hexagonal LaFe$_2$Ga (space group P6$_3$/mmc)
functional: optPBE-vdW
mean density of states in a window of roughly ±0.2 eV centred on E$_F$: 0.954 states/eV per atom
DOS spin polarization near E$_F$: -28.24 %
largest atomic spin magnetic moment: 1.518 μ_B

tetragonal ordered CaPd$_2$As$_{1.5}$Sb$_{0.5}$ (space group P$\bar{4}$m2)
functional: WC
mean density of states in a window of roughly ±0.2 eV centred on E$_F$: 0.488 states/eV per atom

orthorhombic VNiSi (space group Pnma)
functional: SevenNet-l3i5 (machine-learned potential)
formation energy from the elements: -0.60 eV per atom

hexagonal TiFeGe (space group P6$_3$/mmc)
functional: PBEsol
V/N: 13.0 A^3/atom

tetragonal Ta$_5$Mn$_4$Ni (space group P4/mmm), +3% biaxial strain in the (001) plane, other dimensions held
functional: optB86b-vdW
mean density of states in a window of roughly ±0.2 eV centred on E$_F$: 0.652 states/eV per atom

monoclinic NbIr$_2$ (space group C2/m), on the lattice of CrIr2
functional: r²SCAN
calculated band gap: 0.00 eV

hexagonal MnPt$_3$ (space group P6$_3$/mmc)
functional: PET-OMat-S (machine-learned potential)
V/N: 15.2 A^3/atom
experiment: MnPt3 (Pm-3m): volume 14.80 Å³/atom (diffraction)

monoclinic Si$_5$S$_6$ (space group C2/m)
functional: HSE06
calculated band gap: 0.00 eV